ZrSiC2 (P3m1) / PBEsol / cell length a: 3.305 angstrom / unit-cell edge length c: 22.23 angstrom / density ρ: 4.529 g/cm³ / average nearest-neighbor distance: 1.974 angstrom / shortest Zr–X distance (X in the first shell): 2.093 angstrom / longest Zr–neighbour distance in the first coordination sphere: 2.251 angstrom
InGa6Sb5As2 (R3m), -3% biaxial strain in the (0001) plane / r²SCAN / cell length a: 4.164 angstrom / unit-cell edge length c: 74.61 angstrom / density ρ: 5.745 g/cm³ / average nearest-neighbor distance: 2.545 angstrom / shortest In–X distance (X in the first shell): 2.595 angstrom / longest In–neighbour distance in the first coordination sphere: 2.823 angstrom
Mg3Cu2Zn2P4 (P-3m1), -0.8% uniaxial strain along [11-20] / r²SCAN / cell length a: 3.913 angstrom / unit-cell edge length c: 13.50 angstrom / density ρ: 4.243 g/cm³ / average nearest-neighbor distance: 2.445 angstrom / shortest Zn–X distance (X in the first shell): 2.387 angstrom / longest Zn–neighbour distance in the first coordination sphere: 2.852 angstrom
chalcopyrite CdGeAs2 (I-42d), at 2 GPa / r²SCAN / cell length a: 5.930 angstrom / unit-cell edge length c: 11.17 angstrom / density ρ: 5.662 g/cm³ / average nearest-neighbor distance: 2.473 angstrom / shortest Ge–X distance (X in the first shell): 2.424 angstrom / longest Ge–neighbour distance in the first coordination sphere: 2.424 angstrom [experimental value: CdGeAs2 (I-42d) at ambient pressure: a = 5.943 Å; CdGeAs2 (chalcopyrite, I-42d) at ambient pressure: density = 5.6 g/cm³ (298 K, crystalline)]
Cs3Tl2GaO6 (C2/m) / HSE06 / cell length a: 5.918 angstrom / unit-cell parameter b: 10.27 angstrom / unit-cell edge length c: 6.945 angstrom / density ρ: 7.981 g/cm³ / average nearest-neighbor distance: 2.348 angstrom / cell angle beta (conventional cell): 106.4 deg
Ta3Ru4Cu (Pmmm), -2% axial strain in the [001] direction / r²SCAN / cell length a: 3.272 angstrom / unit-cell parameter b: 4.323 angstrom / unit-cell edge length c: 8.474 angstrom / density ρ: 14.00 g/cm³ / average nearest-neighbor distance: 2.623 angstrom / shortest Ta–X distance (X in the first shell): 2.541 angstrom
tetragonal SrTiO3, under biaxial strain of -2% in the (001) plane / PBEsol / cell length a: 5.386 angstrom / unit-cell edge length c: 7.934 angstrom / density ρ: 5.295 g/cm³ / average nearest-neighbor distance: 2.065 angstrom / shortest Sr–X distance (X in the first shell): 2.572 angstrom / longest Sr–neighbour distance in the first coordination sphere: 2.940 angstrom [experimental value: unstrained SrTiO3 (I4/mcm): a = 5.511, c = 7.796 Å (diffraction); unstrained SrTiO3 (perovskite, Pm-3m): density = 5.12 g/cm³ (from unit-cell volume)]
BaIrF6 (R-3m) / r²SCAN / cell length a: 7.486 angstrom / unit-cell edge length c: 7.260 angstrom / density ρ: 6.271 g/cm³ / average nearest-neighbor distance: 2.057 angstrom / shortest Ir–X distance (X in the first shell): 1.953 angstrom / longest Ir–neighbour distance in the first coordination sphere: 1.953 angstrom
USb2 (P4/nmm), +0.5% axial strain in the [110] direction / PBEsol / cell length a: 4.263 angstrom / unit-cell edge length c: 8.499 angstrom / density ρ: 10.35 g/cm³ / average nearest-neighbor distance: 3.047 angstrom / shortest U–X distance (X in the first shell): 3.068 angstrom / longest U–neighbour distance in the first coordination sphere: 3.210 angstrom [experimental value: unstrained USb2 (anti-Cu2Sb type, P4/nmm): a = 4.27, c = 8.748 Å (single crystal); unstrained USb2 (tetragonal, P4/nmm): density = 10.04 g/cm³]
Pb2Cd4SSe5 (P3m1) / HSE06 / cell length a: 4.348 angstrom / unit-cell edge length c: 23.01 angstrom / density ρ: 5.691 g/cm³ / average nearest-neighbor distance: 2.705 angstrom
InGa3BP5 (R3m), -2.25% biaxial strain in the (11-20) plane / HSE06 (remark: doubtful: the cell may not be fully relaxed) / cell length a: 3.750 angstrom / density ρ: 4.269 g/cm³ / average nearest-neighbor distance: 2.230 angstrom / out-of-plane strain normal to (11-20): 1.965 %
Au7Ni2Sn2Sb (P-3m1), at 12 GPa / r²SCAN / cell length a: 4.438 angstrom / unit-cell edge length c: 11.70 angstrom / density ρ: 15.43 g/cm³ / average nearest-neighbor distance: 2.721 angstrom / d_avg (Au site to first-shell neighbours): 2.962 angstrom